crystal, symmetry, case, theory, remark, result, measured
trigonal calcium cadmium antimonide CaCd2Sb2, "P-3m1, #164", -, DFT-HSE06, -, theoretical smallest direct gap 0.824 eV, -
tetragonal intermetallic In2AgZn, "P4mm, #99", -, PET-MAD-S 1.6 (machine-learned potential), without LO-TO splitting, top optical phonon 138 cm⁻¹, -
monoclinic CNbTaTe2, "C2/m, #12", -, r²SCAN+D3(BJ), -, lowest optical phonon at the zone centre (negative if imaginary) 78.93 cm⁻¹, -
rhombohedral cesium bismuth selenide CsBiSe2, "R3m, #160", -, PET-OMAD-S (machine-learned potential), -, volume 33.1 Å³ per atom, -
tetragonal gold iron iodide AuFeI4, "I-4, #82", -, AM05, not the ground state, density of states within about 0.2 eV of the Fermi level 0.338 states/eV per atom; spin polarisation near the Fermi level -16.30 %; shear modulus (Hill average) 4.46 GPa; Young's modulus (Hill average) 11.64 GPa; elastic constant C11 14.29 GPa; elastic constant C12 5.47 GPa, -
tetragonal Au2SiTe4Zn, "I-42m, #121", -, PET-OMat-S (machine-learned potential), -, volume 30.3 Å³ per atom, -
orthorhombic cobalt platinum silicide CoPtSi2, "Pmn2_1, #31", -, DFT-r2SCAN, -, energy of formation -0.56 eV per atom, -
cubic intermetallic TiRhCuGa, "F-43m, #216", -, DFT-r2SCAN, -, density of states within about 0.2 eV of the Fermi level 0.757 states/eV per atom; mean Fermi velocity 3.040 10⁵ m/s, -
hexagonal cesium bromide CsBr, "P6_3/mmc, #194", P63/mmc symmetry prior to optimization, DD-r²SCANH, -, theoretical smallest direct gap 6.953 eV, CsBr (Pm-3m): band gap = 7.3 eV
triclinic copper silver oxide Cu3Ag3O2, "P1, #1", -, DFT-HSE06, -, energy of formation -0.07 eV per atom, -
Cd2SnPbGe2P2As2, P1, +0.8% biaxial strain in the (100) plane, rVV10, -, density of states within about 0.2 eV of the Fermi level 0.129 states/eV per atom, -
CsGeSe3, P-1, on the lattice of CsSnSe3, DFT-r2SCAN, -, mean distance to the nearest neighbour 2.606 Å; mean distance from the Ge site to its 5 nearest neighbours 2.601 Å, -
hexagonal BCK, "P-6m2, #187", -, RPA@r²SCAN, doubtful: it includes the strain energy of another functional's geometry, energy of formation 0.14 eV per atom, -
Mg2SeTe, P3m1, +2.25% shear strain between [0001] and [1-100], DFT-PBEsol, -, energy relative to the unstrained cell 0.524 meV/atom; shear stress 0.251 GPa, -
monoclinic Al3As3GaSb, "Cm, #8", -1% isotropic strain within the (100) plane, r²SCAN+rVV10, -, theoretical band gap 1.09 eV, -
rhombohedral BSe, "R-3m, #166", fixed BS cell, r²SCAN+D3(BJ), -, mean distance to the nearest neighbour 1.834 Å; mean distance from the Se site to its 3 nearest neighbours 2.001 Å, -
triclinic Al4SSe5, "P1, #1", -, PBE0, -, theoretical band gap 3.63 eV, -
orthorhombic intermetallic Ba2Ga3Sn, "Pmm2, #25", -, PET-OMat-S (machine-learned potential), -, volume 31.1 Å³ per atom, -
tetragonal GeSi4, "I-4m2, #119", -, BLYP, -, volume 22.0 Å³ per atom, -
rhombohedral Al6As4GaP3, "R3m, #160", -, PET-OMat-S (machine-learned potential), -, energy of formation -0.51 eV per atom, -
Na4Au2PBi, Amm2, -, DFT-HSE06, -, lowest optical phonon at the zone centre (negative if imaginary) 39.91 cm⁻¹, -
Ba4Mg2PdAuSn4, Imm2, -, rev-vdW-DF2, doubtful: it includes the strain energy of another functional's geometry, energy of formation -0.58 eV per atom, -
tetragonal intermetallic InGaBi2, "I-42d, #122", -, r²SCAN+SOC, -, energy of formation -0.03 eV per atom, -
tetragonal intermetallic V7Cr, "I4/mmm, #139", +1.5% isotropic strain within the (001) plane, r²SCAN-L, -, volume 13.3 Å³ per atom, -
tetragonal indium aluminum phosphide In6AlP7, "I-4m2, #119", -, PET-MAD-S 1.6 (machine-learned potential), -, elastic constant C44 43.43 GPa; Poisson's ratio (Hill average) 0.292; Vickers hardness (empirical estimate) 4.855 GPa; longitudinal speed of sound in a polycrystal 4.963 km/s; transverse speed of sound in a polycrystal 2.691 km/s; elastic Debye temperature 306.1 K, -
orthorhombic O2Se, "Pmc2_1, #26", -, r²SCAN+D3(BJ), without LO-TO splitting, top optical phonon 933 cm⁻¹, -
tetragonal intermetallic MgPt2In, "I4/mmm, #139", -, optB88-vdW, -, elastic constant C13 132.3 GPa; elastic constant C33 190.5 GPa; elastic constant C44 71.68 GPa; Poisson's ratio (Hill average) 0.347; longitudinal speed of sound in a polycrystal 4.050 km/s; transverse speed of sound in a polycrystal 1.961 km/s, -
rhombohedral titanium niobium carbide Ti7NbC4, "R3m, #160", -, DFT-HSE06, -, energy of formation -0.78 eV per atom, -
monoclinic As2Bi4GaIn5, "C2, #5", -, DFT-r2SCAN, -, mean distance from the Bi site to its 4 nearest neighbours 2.883 Å, -
rhombohedral gallium indium aluminum nitride Ga2In2AlN5, "R-3m, #166", -, DFT-PBEsol, -, mean electron mass 0.26 electron masses, -
Cs2ZnF5, P4/mmm, +2% biaxial strain in the (001) plane, r²SCAN+SOC, "doubtful: the average over energy may be far from the value at the Fermi level itself, and can even change the other way", density of states within about 0.2 eV of the Fermi level 0.877 states/eV per atom, -
RhSbSe, P213, -, DFT-HSE06, -, lattice constant a 6.180 Å; density 8.544 g/cm³; mean distance to the nearest neighbour 2.559 Å; mean distance from Sb to its 4 nearest neighbours 2.600 Å, "a = 6.176 Å (pyrite type, 298 K, ordered), density = 8.56 g/cm³ (pyrite type, 298 K, ordered, X-ray density)"